Simulation summary

compound, symmetry, system, functional, remark, result, lab value
zinc metavanadate (ZnV2O6), "C2, No. 5", -, DFT (PBEsol), doubtful, unit cell dimension a 9.896 Å; maximum first-shell bond length around zinc 1.954 Å, -
Cu2MgSiO4, "P-3m1, No. 164", -, DFT (PBEsol), -, formation energy -1.38 eV atom⁻¹, -
cubic SrZrO3, Pm-3m, at 5 GPa, B3LYP, -, computed Eg^dir 5.634 eV, -
rock-salt lanthanum antimonide, -, -, vdW-DF-cx, -, "near-Fermi-level density of states (DOS, window half-width ≈ 0.2 eV) 0.153 states/eV per atom; avg. Fermi velocity vF 5.319 10⁵ m/s", -
Mn2P, P-62m, no spin, DFT (PBEsol), doubtful: it includes the strain energy of another functional's geometry, ΔE vs. FM start 111.2 meV per Mn atom, -
double perovskite Ba2ScNbO6, -, -, DFT (PBEsol), -, formation energy -3.22 eV atom⁻¹, -
Ta3CN2, Ima2, -, DFT (PBEsol), -, computed band gap 0.00 eV, -
alpha-SnSe, Pnma, +2.4% biaxial strain in the (100) plane, DFT (PBEsol), -, electron effective mass m* 0.19 m_e, -
ZrNbN2, "Pmm2, No. 25", -, PET-OMAD-S (machine-learned potential), -, incompressibility 262 GPa, -
FeNi2, "Cmmm, No. 65", -, DFT (PBE), -, "near-Fermi-level density of states (DOS, window half-width ≈ 0.2 eV) 0.833 states/eV per atom; spin polarization near the Fermi level -62.56 %; highest spin magnetic moment among all atomic sites 2.805 μ_B", -
ordered Mg0.25Cd0.25Zn0.5O, "Cm, No. 8", [010] axis strained uniaxially by -3%, PW91, -, strain energy per atom 3.862 meV/atom; uniaxial normal stress (compression negative) -3.053 GPa, -
2H-CuAlO2, P63/mmc, -1.2% biaxial strain in the (0001) plane, PBEsol+D3, -, volume 9.6 A^3/atom, unstrained CuAlO2 (P63/mmc): volume = 9.99 Å³/atom (diffraction)
bromellite (beryllium oxide), -, [0001] axis strained uniaxially by +1.6%, Tersoff (force field), -, volume 7.5 A^3/atom, unstrained BeO (P63mc): volume = 6.90 Å³/atom (diffraction)
PtNiAl3, P3m1, -, SevenNet-0 (machine-learned potential), without LO-TO splitting, highest Γ-point phonon frequency 314 1/cm, -
WSeTe, -, "2D form, under an in-plane biaxial strain of +1%", DFT (PBE), without LO-TO splitting, highest Γ-point phonon frequency 272 1/cm, -
SnGe3Si2N8, Pm, -0.8% uniaxial strain along [010], DFT (PBEsol), -, electron effective mass m* 0.31 m_e, -